Within SCAN, MoN2Zr (P4/mmm) (remark: doubtful: it includes the strain energy of another functional's geometry) is found to have a formation energy of -1.05 eV/atom.

Within r2SCAN+rVV10, AlAs2In3P2 (R3m) (remark: doubtful: it includes the strain energy of another functional's geometry) is found to have a formation energy of -0.39 eV/atom.

Within r2SCAN+D3(BJ), Li6CuZn (P-6m2) (remark: doubtful: it includes the strain energy of another functional's geometry) is found to have a formation energy of -0.01 eV/atom.

Within PET-MAD-S 1.6+D3(BJ) (machine-learned potential), willemite-II N4Si3 is found to have a formation energy of -1.28 eV/atom. Experimentally, N4Si3 (P63) has a formation enthalpy of -828 kJ/mol, or -1.226 eV/atom (powder, 298.15 K, fluorine combustion calorimetry).

Within r2SCAN, an atomically thin sheet of Se2SnTe2Ti is found to have a formation energy of -0.62 eV/atom.

Ag2HgIn2S5 (P3m1) was studied in PBE+D3(BJ), where its formation energy equals -0.24 eV/atom.

Within r2SCAN, Cl4CsMnRb (I4mm) (in the ferromagnetic phase) (remark: doubtful: it includes the strain energy of another functional's geometry) is found to have a formation energy of -2.02 eV/atom.

Within MACE-MPA-0+D3(BJ) (machine-learned potential), Al2BaO6Ti (R32) is found to have a formation energy of -2.87 eV/atom.

Within r2SCAN+rVV10, MgS2Sr (P4/mmm) is found to have a formation energy of -1.92 eV/atom.

Within rev-vdW-DF2, CdMgS2 (P-6m2) is found to have a formation energy of -0.87 eV/atom.

Within MACE-MPA-0 (machine-learned potential), HfO6Pb2Zr (Pmm2) is found to have a formation energy of -2.65 eV/atom.

Within MACE-MPA-0 (machine-learned potential), Co6Si6Zr (P6/mmm) is found to have a formation energy of -0.58 eV/atom.

TiNbN2 (I41/amd) was studied in MACE-MPA-0 (machine-learned potential), where its formation energy equals -1.37 eV/atom.

AlGaIn2P4 (P3m1) was studied in PET-MAD-S 1.6 (machine-learned potential), where its formation energy equals -0.46 eV/atom.

Within vdW-DF, GeHgS2 (P-6m2) (remark: doubtful: it includes the strain energy of another functional's geometry) is found to have a formation energy of -0.10 eV/atom.

AsBInN (P-6m2) was studied in PBE+D3(BJ), where its formation energy equals 0.51 eV/atom.